C3H5AuIN (space group P21/m) / SevenNet-l3i5+D3(BJ) (machine-learned potential) (remark: doubtful: it relaxed to a cell whose proportions differ from the given one's by over 8%; without LO-TO splitting) / highest phonon wavenumber at q = 0 (without LO–TO splitting) 2972 cm⁻¹
Fe4Ni5Pt (space group C2/m, no. 12) / EAM (force field) / Hill-averaged shear modulus G_H 54.54 GPa / isotropic Young's modulus in the Voigt–Reuss–Hill (VRH) scheme 146.9 GPa / ν (Hill average) 0.347 / longitudinal wave speed c_L in a polycrystal 4.723 km s⁻¹ / aggregate shear-wave velocity V_S 2.287 km s⁻¹ / Debye temperature from elastic constants 340.6 K
FeOsS6Sr (space group P-31m, no. 162) / PBEsol+DMFT / quasiparticle mass enhancement factor m*/m_b 1.328
Ag3Ni6PdSn2 (space group P-3m1, no. 164) / SevenNet-0 (machine-learned potential) / Hill-averaged shear modulus G_H 16.80 GPa / isotropic Young's modulus in the Voigt–Reuss–Hill (VRH) scheme 48.41 GPa / C11 184.1 GPa / C12 118.2 GPa / C13 101.1 GPa / C33 218.1 GPa
Sb2Se2Te (space group R3m, no. 160), +1.2% shear strain between [11-20] and [0001] / PET-OMAD-S+D3(BJ) (machine-learned potential) / E_strain 0.411 meV atom⁻¹ / τ 0.431 GPa
HfMo2S8 (space group C2/m, no. 12) / LDA (remark: doubtful: it includes the strain energy of another functional's geometry) / E_form -0.61 eV per atom
Ag2ZnSnS2Te2 (space group Ama2) / LDA (remark: doubtful: it includes the strain energy of another functional's geometry) / E_form -0.14 eV per atom
Co5CuRu (space group I4mm, no. 107) / SevenNet-0 (machine-learned potential) / incompressibility 161 GPa
ScGaBr6 (space group Fm-3m) / SevenNet-l3i5 (machine-learned potential) / lowest zone-center optical phonon frequency (negative if imaginary) -56.09 cm⁻¹
B11 AuTi, -1% biaxial strain in the (001) plane / rSCAN / atomic volume 16.8 Å³ per atom [observed: unstrained AuTi (Pm-3m): volume = 17.23 Å³/atom (diffraction)]
Cu2Ga2Sn (space group P-3m1, no. 164) / HSE06 / E_form 0.05 eV per atom
sudovikovite (platinum diselenide) / LDA / average DOS within approximately ±0.2 eV of the Fermi level 0.281 states/eV per atom / mean carrier speed at the Fermi energy 4.506 10⁵ m/s
Cd6S2SeTe3 (space group P3m1, no. 156) / SevenNet-l3i5 (machine-learned potential) / lowest zone-center optical phonon frequency (negative if imaginary) 19.22 cm⁻¹
GaMg2Zr (space group I4/mmm, no. 139) / PET-OMat-S (machine-learned potential) / C11 72.97 GPa / C12 110.4 GPa / C13 40.90 GPa / C33 86.37 GPa / C44 21.39 GPa
AgMgY2 (space group P4/mmm, no. 123) / RPA@r2SCAN / E_form -0.20 eV per atom
Mg2PdY3 (space group P4/mmm, no. 123) / WC / average DOS within approximately ±0.2 eV of the Fermi level 0.885 states/eV per atom
FrMnSb (space group P4/nmm) / SOGGA / theoretical bandgap 0.53 eV
C18H10Cl2O2S2 (space group P-1), at 2 GPa / PET-MAD-S 1.6+D3(BJ) (machine-learned potential) / atomic volume 9.9 Å³ per atom [observed: C18H10Cl2O2S2 (P-1) at ambient pressure: volume = 11.20 Å³/atom (130 K, diffraction)]
In4PAsBiSb (space group Pm) / LDA (remark: doubtful: it includes the strain energy of another functional's geometry) / E_form -0.06 eV per atom
Al6CoPtRu4 (space group P4/mmm, no. 123), +1% biaxial strain in the (001) plane / SCAN / average DOS within approximately ±0.4 eV of the Fermi level 0.570 states/eV per atom
La3MgO (space group Pm-3m, no. 221) / vdW-DF2 / average DOS within approximately ±0.2 eV of the Fermi level 0.889 states/eV per atom
NiPt5 (space group Cmmm, no. 65) / PBEsol / atomic volume 14.3 Å³ per atom
CoMo4Rh (space group F-43m, no. 216), on the lattice of Cr4CoRh / r²SCAN / average DOS within approximately ±0.2 eV of the Fermi level 0.604 states/eV per atom / Hill-averaged shear modulus G_H 178.7 GPa / isotropic Young's modulus in the Voigt–Reuss–Hill (VRH) scheme 490.3 GPa / C11 868.8 GPa / C12 525.6 GPa / C44 183.5 GPa
ErPO4 (space group I41/amd) / PBEsol / maximum spin magnetic moment on a single atom 2.872 μ_B